r²SCAN predicts that Cu3Ni2Zr (Imm2) has a formation energy from the elements of -0.23 eV per atom.
r2SCAN+rVV10 gives Mg3ZnTe4 (P-43m) a V/N of 32.0 Å³/atom.
r2SCAN+rVV10 gives the (110) surface of MgZn2Cl6 (I212121) (remark: perhaps lowered by a distortion) a surface formation energy of 0.37 J m-2.
HSE06+D3 gives SSn (R-3m) a calculated min. direct gap of 0.57 eV, a calculated band gap with SOC of 0.53 eV, a volumetric mass density of 5.04 g/cm^3 and an energy relative to competing phases of 129 meV per atom. As measured, SSn (alpha-SSn, orthorhombic Pnma) has a band gap of 1.05 eV. As measured, SSn (herzenbergite, Pnma) has a density of 5.22 g/cm³. As measured, SSn (α, orthorhombic) has a smallest direct gap of 1.3 eV.
r²SCAN predicts that CuO4V (Imma) has a bulk modulus B of 92 GPa.
r2SCAN+rVV10 gives Cs2PtTe2 (C2/m) a formation energy from the elements of -0.99 eV per atom.
r²SCAN gives IrLiO6Si2 (C2/c) a bulk modulus B of 141 GPa.
r²SCAN gives CsBaSiTe3 (C2/m) a formation energy from the elements of -1.15 eV per atom.